Q: What does PBEsol give for ordered Ba0.5Sr0.5HfO3 (P4/mmm) (+1% biaxial strain in the (100) plane)?
A: The length of lattice vector c is 8.332 Å, the ρ is 7.897 g/cm^3, the mean distance to the closest neighbouring atom is 2.235 Å, the minimum first-shell coordination distance d_min of Hf is 2.054 Å, the d_max from Hf to its first coordination shell is 2.112 Å and the strain perpendicular to the (100) plane is -0.439 %.

Q: What does PBE+U give for Li2MnF6 (P-31c) (no spin)?
A: The theoretical Eg is 0.00 eV.

Q: What does PBEsol give for sphalerite zinc telluride (+1.5% biaxial strain in the (001) plane)?
A: The ρ is 5.664 g/cm^3, the mean distance to the closest neighbouring atom is 2.639 Å, the minimum first-shell coordination distance d_min of Zn is 2.639 Å, the d_max from Zn to its first coordination shell is 2.639 Å and the strain perpendicular to the (001) plane is -1.704 %.
Measurements on unstrained ZnTe (cubic, F-43m) find a density of 5.72 g/cm³ (298 K).

Q: What does HSE06 give for an atomically thin sheet of ordered InTe0.5Se0.5 (-2% uniaxial strain in its plane, at right angles to a shortest lattice vector)?
A: The theoretical minimum vertical band gap is 1.819 eV.

Task: estimate the revPBE result for AuHf2 (I4/mmm) (+4.5% biaxial strain in the (001) plane).
Answer: mean density of states in a window of roughly ±0.2 eV centred on EF 0.607 states/eV per atom, mean Fermi velocity ⟨vF⟩ 3.507 10⁵ m/s, ΔE vs. the undeformed cell 37.90 meV/atom and avg. in-plane stress (+ = tension) 6.015 GPa

Q: What does SevenNet-l3i5+D3(BJ) (machine-learned potential) give for ordered InGa0.5Al0.5S3 (R3)?
A: The C44 is 14.45 GPa.

Task: estimate the PBE result for Ru4NiSi10 (I4/m).
Answer: theoretical Eg 0.00 eV

Task: estimate the PBE result for GeBiSbSe4 (I-4m2) (remark: doubtful: it includes the strain energy of another functional's geometry).
Answer: ΔEf -0.18 eV per atom

Q: What does PET-OMAD-S (machine-learned potential) give for ordered NiSi0.25Ge0.75 (Pm) (+2% uniaxial strain along [010])?
A: The cell volume per atom is 12.8 Å³/atom.

Task: estimate the WC result for TaFeS4 (P-6m2) (+1.5% biaxial strain in the (0001) plane).
Answer: magnetization M 0.25 μB per atom

Task: estimate the LDA result for Al3P2As (P3m1).
Answer: cell volume per atom 20.8 Å³/atom

Task: estimate the LDA result for PtTe2 (platinum ditelluride) (P-3m1).
Answer: cell volume per atom 24.2 Å³/atom
In experiments on PtTe2 (P-3m1), the volume is 24.43 Å³/atom (diffraction).

Q: What does SevenNet-0 (machine-learned potential) give for LaAgF4 (P-6m2)?
A: The cell volume per atom is 13.8 Å³/atom.

Task: estimate the LDA result for Ir3CoZr4Sb4 (P-43m) (remark: without LO-TO splitting).
Answer: highest phonon wavenumber at q = 0 (without LO–TO splitting) 253 1/cm

Q: What does PBE give for Hf3Ta3BC5 (Cm)?
A: The mean density of states in a window of roughly ±0.4 eV centred on EF is 0.264 states/eV per atom.

Q: What does PBEsol give for β-germanium nitride (P6_3/m) (+3% uniaxial strain along [0001])?
A: The mean transverse strain ε_trans is -0.658 %.

Q: What does PBE give for wurtzite indium phosphide (P6_3mc) (at 1.5 GPa)?
A: The cell volume per atom is 25.8 Å³/atom.
As measured, InP (F-43m) at ambient pressure has a volume of 25.03 Å³/atom (diffraction).

Q: What does MACE-MPA-0 (machine-learned potential) give for tetragonal calcium peroxide (remark: doubtful: the cell is unstable against strain in DFT)?
A: The C44 is 35.18 GPa, the Poisson's ratio (Hill) is 0.255, the longitudinal wave speed cL in a polycrystal is 6.393 km s⁻¹, the polycrystalline shear wave velocity is 3.665 km s⁻¹ and the Debye temperature ΘD from the average sound velocity is 517.9 K.

Q: What does MACE-MPA-0 (machine-learned potential) give for HgO2 (Pa-3) (remark: without LO-TO splitting)?
A: The highest phonon wavenumber at q = 0 (without LO–TO splitting) is 753 1/cm.

Q: What does PBEsol give for SnPd2Au3 (C2/m) (on the lattice of Au3In2Sn)?
A: The mean distance to the closest neighbouring atom is 2.759 Å and the ⟨d⟩ from the Pd site to its 9 NNs is 2.932 Å.

Task: estimate the revPBE result for Zn3Mn (P4/mmm) (+2.25% biaxial strain in the (100) plane).
Answer: magnetization M 0.00 μB per atom

Task: estimate the PET-OMat-S (machine-learned potential) result for PdPtF6 (R-3).
Answer: cell volume per atom 13.9 Å³/atom
In the lab, it shows a volume of 13.11 Å³/atom (diffraction).

Task: estimate the SevenNet-0 (machine-learned potential) result for Ti2Ru4IrAl3 (P4mm) (-0.8% biaxial strain in the (001) plane).
Answer: cell volume per atom 14.0 Å³/atom

Q: What does PBE give for Ta2VNbO10 (Amm2) (at 20 GPa) (remark: doubtful)?
A: The average electron effective mass is 2.36 mₑ.